DFT results

crystal	symmetry	case	lab value	method	remark	result
GaHf2SbO8	Immm	temperature: 300	-	HSE	-	phonon thermal conductivity along c at 300 K from Boltzmann transport calculations with the HSE06 hybrid functional 19.59 W/m·K
trigonal MgGeTeO6	P312	temperature: 300, grain: 20	-	Boltzmann equation in r2SCAN	-	BTE-calculated mean phonon thermal conductivity κph at 300 K using the r²SCAN functional 12.91 W/m·K; smallest eigenvalue of the κL tensor at 300 K (r2SCAN-BTE) 7.02 W/m·K; κph anisotropy ratio (max/min, 300 K, r2SCAN-BTE) 2.26; average relative linewidth ⟨Γ/ω⟩ at 300 K from the r2SCAN phonon Boltzmann equation 1.20 %; wave-like tunneling fraction of the lattice thermal conductivity at 300 K from the Boltzmann transport equation with r2SCAN 1.92 %; r²SCAN κl,avg at T = 300 K and grain size d = 20 nm 4.7 W/m·K
tetragonal Cu5AlTe4	I-42m	-	-	r2SCAN+rVV10	-	density 6.41 g/cm3; energy relative to the most stable decomposition products 160 meV/atom; cohesive energy Ec 3.46 eV atom⁻¹; electronic density of states at the Fermi level N(EF) 0.03 per eV per atom
hexagonal TiBeB	P6_3/mmc	-	-	r²SCAN	-	cell volume per atom 9.7 A^3/atom
triclinic Y6Cu11O24	P-1	-	-	r2SCAN+U	without scattering by spins	lattice thermal conductivity along the a axis at 300 K from the Boltzmann transport equation with r2SCAN+U 12.34 W/m·K; κ_lat,b (300 K, BTE, r²SCAN+U) 11.03 W/m·K; κph ∥ c (300 K, BTE, r2SCAN with Hubbard U) 11.62 W/m·K; lattice thermal conductivity along the most conductive direction at 300 K (BTE, r2SCAN+U) 13.46 W/m·K; average κL at 300 K without isotope scattering (r2SCAN+U, phonon BTE) 11.71 W/m·K
orthorhombic BaCdSiS4	Ama2	-	-	r2SCAN+rVV10	-	maximum thickness-mode coupling k_t² for longitudinal bulk acoustic waves 2.3 %; maximum longitudinal piezoelectric strain coefficient 8.2 pC/N; maximum longitudinal piezoelectric stress coefficient 0.34 C/m²; max. clamped-film piezoelectric constant e31,f 0.29 C/m²; maximum piezoelectric voltage constant g33 103.9 mV m/N; largest ratio of the squared effective piezoelectric coefficient e31,f to the absolute permittivity 1.0 GPa
hexagonal GaZr3N2	P6_3/mmc	-	-	r²SCAN	-	minimum over directions of the phonon-limited resistivity ρ at 300 K (r2SCAN, with SOC correction if any) 67.41 μΩ cm
Li2C2	Immm	-	bulk modulus 39 GPa (powder, synchrotron XRD in a diamond anvil cell)	r2SCAN+rVV10, Reuss's bound at 300 K	-	r2SCAN Reuss-averaged bulk modulus at 300 K 38.2 GPa